Calculated properties

- griceite (LiF), pressurized to 12 GPa: PBEsol V/N 7.0 Å³/atom [experimental value: LiF (Fm-3m) at ambient pressure: volume 8.17 Å³/atom (diffraction)]
- hexagonal TaTiCo<sub>6</sub> [No. 187]: EAM (force field) V/N 12.4 Å³/atom
- CsCl-type NiAl, pressurized to 2.5 GPa: EAM (force field) V/N 11.2 Å³/atom [experimental value: NiAl (Pm-3m) at ambient pressure: volume 11.96 Å³/atom (diffraction)]
- rock-salt CaS [Fm-3m]: revPBE+D3(BJ) V/N 22.1 Å³/atom [experimental value: volume 23.03 Å³/atom (diffraction)]
- cubic K<sub>4</sub>HCl<sub>3</sub> [No. 221]: PET-OMAD-S (machine-learned potential) V/N 29.3 Å³/atom
- galena (PbS) [No. 225]: r2SCAN V/N 26.7 Å³/atom [experimental value: volume 25.91 Å³/atom (150 K, diffraction)]
- hexagonal VB<sub>2</sub>, pressurized to 10 GPa: PBEsol V/N 7.4 Å³/atom [experimental value: VB2 (P6/mmm) at ambient pressure: volume 7.82 Å³/atom (diffraction)]
- cubic Al<sub>3</sub>GaAs<sub>4</sub> [No. 215]: PBEsol V/N 22.9 Å³/atom
- Li2O [Fm-3m], -1.2% biaxial strain in the (111) plane: PET-OMat-S (machine-learned potential) V/N 8.1 Å³/atom [experimental value: unstrained Li2O (Fm-3m): volume 8.18 Å³/atom (diffraction)]
- 2H-Si: PBE V/N 20.5 Å³/atom [experimental value: Si (Fd-3m): volume 20.02 Å³/atom (diffraction)]
- trigonal In<sub>2</sub>PAs [No. 156]: PBE V/N 28.0 Å³/atom
- CsCl-type PdCa [Pm-3m]: optB86b-vdW V/N 21.3 Å³/atom
- rhombohedral RuIr [No. 166]: PBEsol V/N 13.7 Å³/atom
- B3 BeS: r2SCAN V/N 14.5 Å³/atom
- tetragonal CaGe<sub>2</sub> [No. 139]: WC V/N 23.6 Å³/atom
- CaB2SnO6 [R-3]: PET-OMAD-S (machine-learned potential) V/N 11.0 Å³/atom [experimental value: volume 10.96 Å³/atom (diffraction)]
- antifluorite Li<sub>2</sub>Se [No. 225]: PBE V/N 18.1 Å³/atom [experimental value: volume 18.05 Å³/atom (diffraction)]
- trigonal MgGeN<sub>2</sub> [No. 156], -3% biaxial strain parallel to (0001): PET-OMAD-S (machine-learned potential) V/N 11.4 Å³/atom
- sphalerite ZnSe, pressurized to 2 GPa: PET-MAD-S 1.6 (machine-learned potential) V/N 22.0 Å³/atom [experimental value: ZnSe (F-43m) at ambient pressure: volume 22.76 Å³/atom (diffraction)]
- Mo [Im-3m]: MS2 V/N 15.5 Å³/atom [experimental value: volume 15.57 Å³/atom (diffraction)]
- tetragonal ZnAl<sub>2</sub>Se<sub>4</sub> [No. 82]: rev-vdW-DF2 V/N 24.3 Å³/atom [experimental value: volume 23.58 Å³/atom (diffraction)]
- B2 YIr: PBEsol V/N 19.4 Å³/atom [experimental value: volume 19.65 Å³/atom (diffraction)]
- tetragonal GaAlSb<sub>2</sub> [No. 115]: PET-OMat-S+D3(BJ) (machine-learned potential) V/N 29.0 Å³/atom
- B2 CoAl [Pm-3m]: PBEsol V/N 11.2 Å³/atom
- tetragonal ZrVB<sub>2</sub> [No. 123]: LDA V/N 11.7 Å³/atom
- rhombohedral NaNbO<sub>3</sub> [No. 161]: PBE V/N 12.3 Å³/atom [experimental value: volume 11.93 Å³/atom (84 K, diffraction)]
- Mg4Tl3Ag [Im-3m]: PET-OMAD-S (machine-learned potential) V/N 22.0 Å³/atom
- cubic V [No. 229], pressurized to 3 GPa: EAM (force field) V/N 13.7 Å³/atom [experimental value: V (Im-3m) at ambient pressure: volume 13.85 Å³/atom (300 K, diffraction)]
- rhombohedral InGaN<sub>2</sub> [No. 166]: optB86b-vdW V/N 11.2 Å³/atom
- tetragonal WCo<sub>2</sub>Ag [No. 123]: PBEsol V/N 12.8 Å³/atom
- ZnSiN2 [R3m], +4.5% biaxial strain in the (11-20) plane: PET-OMAD-S (machine-learned potential) V/N 11.2 Å³/atom
- rhombohedral TlBiTe<sub>2</sub> [No. 166]: PET-OMAD-S (machine-learned potential) V/N 33.6 Å³/atom